Calculated properties

crystal & space group & case & functional & remark & ω_max(Γ) [cm-1] & expt. \\
\hline
cubic PtGe2 & Fm-3m & - & BEEF-vdW & without LO-TO splitting & 151 & - \\
monoclinic AgZnInS3 & Cm & - & optB88-vdW & without LO-TO splitting & 330 & - \\
tetragonal GdVO4 & P4/nbm & - & HISS & without LO-TO splitting & 883 & GdVO4 (I41/a): highest zone-centre phonon = 830 cm⁻¹ (Raman) \\
monoclinic Cu2CdSnSe3Te & Cm & -1.5% equibiaxial strain in (010), other strain components zero & DFT (r2SCAN) & without LO-TO splitting & 230 & - \\